At the DFT (PBEsol) level, AgTlSe2 (No. 166) ((11-20) biaxial strain, ε = +1.2%) shows a lattice constant a of 4.037 Å, a lattice constant c of 19.63 Å, a density of 8.562 g/cm³, a mean distance to the nearest neighbour of 2.770 Å, a shortest distance from Se to its first shell of neighbours of 2.713 Å and a longest distance from Se to its first shell of neighbours of 2.965 Å. According to hybrid DFT (HSE06), Al5Sb3As2 (No. 8) ((001) biaxial strain, ε = +1.5%) has a lattice constant a of 14.20 Å, a lattice constant b of 4.288 Å, a lattice constant c of 10.34 Å, a density of 3.981 g/cm³, a mean distance to the nearest neighbour of 2.561 Å and a shortest distance from Al to its first shell of neighbours of 2.478 Å. In the lab, NiTiO3 (R-3) shows a = 5.05, c = 13.85 Å (E2_2) and a density of 5.097 g/cm³. At the hybrid DFT (HSE06) level, ilmenite NiTiO3 (R-3) (remark: not the ground state) shows a lattice constant a of 5.023 Å, a lattice constant c of 13.79 Å, a density of 5.113 g/cm³, a mean distance to the nearest neighbour of 1.896 Å, a shortest distance from Ni to its first shell of neighbours of 2.051 Å and a longest distance from Ni to its first shell of neighbours of 2.104 Å. At the DFT (r2SCAN) level, YGa2AlN4 (No. 6) shows a lattice constant a of 5.208 Å, a lattice constant b of 3.309 Å, a lattice constant c of 5.873 Å, a density of 5.108 g/cm³, a mean distance to the nearest neighbour of 1.942 Å and a β of the conventional cell of 90.95 °. According to hybrid DFT (HSE06), BaSrAsI (No. 160) ((11-20) biaxial strain, ε = +1.6%) has a lattice constant a of 4.771 Å, a lattice constant c of 24.72 Å, a density of 4.419 g/cm³, a mean distance to the nearest neighbour of 3.273 Å, a shortest distance from I to its first shell of neighbours of 3.606 Å and a longest distance from I to its first shell of neighbours of 3.795 Å. At the r²SCAN+rVV10 level, HfTe2 (P63mc) shows a lattice constant a of 3.971 Å, a lattice constant c of 13.76 Å, a density of 7.664 g/cm³ and a mean distance to the nearest neighbour of 2.882 Å. Experimentally, Sr2Sb2O7 (Imma) has a = 7.456, b = 10.371, c = 7.686 Å (powder, on the paper's own axes). According to DFT (r2SCAN), strontium pyroantimonate weberite ((001) biaxial strain, ε = -0.8%) has a lattice constant a of 7.423 Å, a lattice constant b of 10.32 Å, a lattice constant c of 7.754 Å, a density of 5.937 g/cm³, a mean distance to the nearest neighbour of 2.050 Å and a shortest distance from O to its first shell of neighbours of 1.933 Å. At the DFT (r2SCAN) level, Sc2ZrN2 (Immm) shows a lattice constant a of 3.223 Å, a lattice constant b of 4.478 Å, a lattice constant c of 9.831 Å, a density of 4.896 g/cm³ and a mean distance to the nearest neighbour of 2.216 Å. Measurements on SO3 (P21/c) find a = 6.2, b = 4.06, c = 9.31 Å (X-ray diffraction, on the paper's own axes) and a density of 2.42 g/cm³ (asbestos-like form). According to r²SCAN+D3(BJ), sulfur(VI) oxide (SO3) (No. 14) has a lattice constant a of 6.092 Å, a lattice constant b of 4.046 Å, a lattice constant c of 8.956 Å, a density of 2.563 g/cm³, a mean distance to the nearest neighbour of 1.463 Å and a β of the conventional cell of 110.0 °. According to DFT (r2SCAN), ZrTaNb2Ge2 (No. 99) has a lattice constant a of 3.792 Å, a lattice constant c of 7.424 Å, a density of 9.383 g/cm³, a mean distance to the nearest neighbour of 2.708 Å and a mean distance from Zr to its 5 nearest neighbours of 2.761 Å. Experimentally, CuMnAs (P4/nmm) has a = 3.82, c = 6.318 Å (film, X-ray diffraction). According to DFT (PBEsol), CuMnAs (No. 129) ((001) biaxial strain, ε = -1%) (remark: not the ground state) has a lattice constant a of 3.504 Å, a lattice constant c of 6.427 Å, a density of 8.140 g/cm³, a mean distance to the nearest neighbour of 2.405 Å, a shortest distance from Cu to its first shell of neighbours of 2.478 Å and a longest distance from Cu to its first shell of neighbours of 2.506 Å. Experimentally, MoB (Cmcm) has a = 3.142, b = 8.496, c = 3.072 Å (on the paper's own axes). Experimentally, unstrained MoB (β, orthorhombic, Cmcm) has a density of 8.5 g/cm³. At the DFT (r2SCAN) level, β-molybdenum monoboride ((100) biaxial strain, ε = +3.6%) shows a lattice constant a of 3.076 Å, a lattice constant b of 8.802 Å, a lattice constant c of 3.194 Å, a density of 8.201 g/cm³, a mean distance to the nearest neighbour of 2.120 Å and a shortest distance from Mo to its first shell of neighbours of 2.340 Å.